Simulation summary

Q: What does DFT-r2SCAN give for wolfram?
A: The cell volume per atom is 15.9 Å³ per atom.
Experiment gives it a volume of 15.85 Å³/atom (298 K, diffraction).

Q: What does mBJ give for HfZrGe2O8 (I-4) (+1.5% biaxial strain in the (001) plane) (remark: doubtful)?
A: The m$_h$* (harmonic average over directions) is 1.455 m₀.

Q: What does HSE06@PBE give for AGS (I-42d) (in the unit cell of AgGaSe$_2$)?
A: The calculated direct gap E$_g$,dir is 1.692 eV.
In experiments on unstrained AgGaS2 (chalcopyrite, I-42d), the band gap is 2.76 eV.

Q: What does DFT-PBEsol give for CoCuSi$_2$ (cobalt copper silicide) (Pmc2$_1$) (+1.5% (001) biaxial strain) (remark: doubtful)?
A: The ΔE vs. the undeformed cell is 4.127 meV atom⁻¹.

Q: What does DFT-PBE give for Mo2SSe3 (P-3m1) (P-3m1 order with 20% unlike pairs) (remark: doubtful: it includes the strain energy of another functional's geometry)?
A: The ΔE vs. P3m1 order is 0.862 meV atom⁻¹.

Task: estimate the PBE+D3(BJ) result for WNbS3Se (P3m1) (on the lattice of WVS3Se).
Answer: mean NN distance 2.440 Å and average Nb-site bond length (6 nearest neighbors) 2.494 Å

Q: What does DFT-PBE give for ScIn$_2$GaN$_4$ (scandium indium gallium nitride) (P3m1) (+2.4% (0001) biaxial strain)?
A: The electron effective mass is 0.13 m₀.

Task: estimate the DFT-PBEsol result for BaCrSb$_2$ (barium chromium antimonide) (I4/mmm).
Answer: electronic density of states near the Fermi level (within about 0.2 eV) 0.732 states/eV per atom and maximum local spin moment 3.056 Bohr magnetons

Q: What does HSE06@PBE give for lithium sulphide (Fm-3m) (in the unit cell of Li$_2$Se)?
A: The calculated direct gap E$_g$,dir is 4.603 eV.

Q: What does DFT-r2SCAN give for GdFeO3-type barium zirconium trisulfide (+3% biaxial strain in (100), no Poisson relaxation)?
A: The ΔE vs. the undeformed cell is 17.55 meV atom⁻¹ and the half-trace of the in-plane stress tensor (compression negative) is 3.534 GPa.

Q: What does DFT-PBE give for Sr$_2$TiHfO$_6$ (strontium titanium hafnium oxide) (Amm2) (+2% (001) biaxial strain)?
A: The a-axis lattice constant is 8.161 Å, the b-axis lattice constant is 5.881 Å, the c lattice constant is 5.737 Å, the density is 6.002 g/cm³, the mean NN distance is 2.099 Å and the minimum first-shell coordination distance d$_{min}$ of Sr is 2.667 Å.

Q: What does DFT-PBE give for bcc Fe (Im-3m) (+1.5% biaxial strain in the (001) plane)?
A: The net spin moment is 2.19 μB per atom.
As measured, unstrained Fe (Im-3m) has a saturation moment per atom of 2.22 μB (from saturation magnetisation).

Q: What does DFT-PBE give for Ge5SiN8 (I-4) (+1.5% biaxial strain in the (001) plane)?
A: The half-trace of the in-plane stress tensor (compression negative) is 4.121 GPa.

Task: estimate the AM05 result for Ca$_3$BiCl$_3$ (calcium bismuth chloride) (Pm-3m).
Answer: lowest zone-center optical phonon frequency (negative if imaginary) 34.94 cm-1

Q: What does DFT-PBE give for Pb$_2$TiSnO$_6$ (lead titanium tin oxide) (Fm-3m) (+2% strain applied along the [110] axis)?
A: The density is 8.402 g/cm³, the mean NN distance is 2.140 Å, the minimum first-shell coordination distance d$_{min}$ of Pb is 2.742 Å, the longest Pb bond length in the first coordination shell is 2.992 Å and the average lateral strain is -0.538 %.

Q: What does DFT-PBE give for La2CdMoO6 (R-3, rhombohedral)?
A: The calculated energy band gap is 0.00 eV.

Task: estimate the PET-MAD-S 1.6 (machine-learned potential) result for LaY intermetallic (P-6m2) (P = 2 GPa) (remark: without LO-TO splitting).
Answer: highest optical phonon frequency at Γ 106 cm-1

Task: estimate the PBE+U result for NaCrSi3O8 (Pc).
Answer: cell volume per atom 13.7 Å³ per atom

Task: estimate the GFN1-xTB (tight binding) result for Ga5AlPAs5 (P3m1).
Answer: Voigt–Reuss–Hill shear modulus 28.71 GPa, isotropic Young's modulus in the Voigt–Reuss–Hill (VRH) scheme 72.87 GPa, C$_{11}$ 97.00 GPa, C$_{12}$ 36.69 GPa, C$_{13}$ 22.43 GPa and C$_{33}$ 116.6 GPa

Q: What does DFT-PBEsol give for NbOF$_2$ (P4/mmm)?
A: The ΔE$_f$ is -2.81 eV/atom.

Q: What does DFT (LDA) give for Sb$_2$STe$_2$ (R3m) (+0.5% (0001) biaxial strain)?
A: The lowest zone-center optical phonon frequency (negative if imaginary) is 53.72 cm-1.

Task: estimate the DFT-r2SCAN result for HfZr2SiO8 (Pmmm) (at 7.5 GPa).
Answer: a-axis lattice constant 3.098 Å, b-axis lattice constant 6.532 Å, c lattice constant 6.664 Å, density 6.366 g/cm³, mean NN distance 1.945 Å and average Zr-site bond length (6 nearest neighbors) 2.076 Å

Q: What does mBJ give for zirconium titanate (R-3m)?
A: The calculated direct gap E$_g$,dir is 2.915 eV.
When ZrTiO4 (alloy, Pbcn) is measured, the band gap is 3.65 eV (diffuse reflectance at room temperature).

Task: estimate the HSE06@PBE result for rutile-type zirconium oxide (in the unit cell of SnO$_2$).
Answer: calculated direct gap E$_g$,dir 5.634 eV
Experimentally, unstrained ZrO2 (monoclinic, P21/c) has a smallest direct gap of 5.3 eV (electron energy loss spectroscopy).